SnHfS4 (Cmmm), (001) in-plane biaxial strain of +1% by PBE => volume 23.7 Å³ per atom
zinc silicon nitride (ZnSiN2) (P21/c), external pressure of 5 GPa by LDA => volume 10.3 Å³ per atom
BiAu2 (Fd-3m) by PBE => volume 21.9 Å³ per atom [experiment: volume 20.87 Å³/atom (diffraction)]
ordered Cd0.5Zn0.5Te (P3m1), (0001) in-plane biaxial strain of -1% by bond-order (force field) => volume 30.3 Å³ per atom
SnHfSe4 (P-3m1), external pressure of 1.5 GPa by CHGNet 0.3.0+D3(BJ) (machine-learned potential) => volume 23.4 Å³ per atom
gallium sesquisulfide (Ga2S3) (Imm2), external pressure of 2 GPa by PET-OMAD-S (machine-learned potential) => volume 20.2 Å³ per atom [experiment: Ga2S3 (Cc) at ambient pressure: volume 21.34 Å³/atom (294 K, diffraction)]
Mo6NaSe8 (R-3), external pressure of 4 GPa by GFN1-xTB (tight binding) => volume 19.0 Å³ per atom [experiment: Mo6NaSe8 (R-3) at ambient pressure: volume 20.66 Å³/atom (300 K, diffraction)]
gamma'-MoC (P63/mmc) by MACE-MPA-0 (machine-learned potential) => volume 10.3 Å³ per atom